With PET-OMat-S (machine-learned potential), we obtain for Mo2GaC MAX phase (#194) (-1% uniaxial strain along [1-100]) a V/N of 13.4 Å³ per atom.

With sX-LDA, we obtain for ordered BeSe0.4Te0.6 (#119) (at 6 GPa) a V/N of 18.1 Å³ per atom.

With MS-PBEl, we obtain for Ir2InGe (P4/mmm) a V/N of 15.4 Å³ per atom.

Calculations on rock-salt MgSe (Fm-3m) with DFT (PBEsol) yield a V/N of 20.2 Å³ per atom.

Calculations on Cr6N (P-31m) with hybrid DFT (HSE06) yield a V/N of 10.4 Å³ per atom.

Calculations on ordered Ba0.8Ca0.2Te (#139) with r2SCAN+SOC yield a V/N of 42.0 Å³ per atom.

Calculations on LiMg (#187) with DFT (r2SCAN) yield a V/N of 21.3 Å³ per atom.

Calculations on Cs2SCl4IBr (I4mm) with DFT-LDA (remark: doubtful: it relaxed to a cell whose proportions differ from the given one's by over 8%) yield a V/N of 28.1 Å³ per atom.

Calculations on LuYO3 (P2/m) with DFT (PBEsol) yield a V/N of 12.9 Å³ per atom.

With MS2, we obtain for KNaHgTe2 (#119) a V/N of 33.0 Å³ per atom.

Calculations on MgO2 (magnesium peroxide) (#205) (-1.5% biaxial strain in the (001) plane) with DFT (r2SCAN) yield a V/N of 9.2 Å³ per atom.

Calculations on Y3Ag2In (P4/mmm) with PET-OMAD-S (machine-learned potential) yield a V/N of 23.8 Å³ per atom.

With DFT (PBEsol), we obtain for MoPdNi2Ge2 (#99) (-1.5% uniaxial strain along [001]) a V/N of 13.3 Å³ per atom.

With OFR2, we obtain for Co2C (dicobalt carbide) (#58) (+2.4% uniaxial strain along [100]) a V/N of 8.9 Å³ per atom. As measured, unstrained Co2C (Pnnm) has a volume of 9.38 Å³/atom (diffraction).

With DFT-LDA, we obtain for Mn2GeS4 (I-42m) a V/N of 19.6 Å³ per atom. Measurements on Mn2GeS4 (Pnma) find a volume of 20.55 Å³/atom (diffraction).

Calculations on Sb2S2Se (R-3m) (at 3 GPa) with rev-vdW-DF2 yield a V/N of 23.6 Å³ per atom.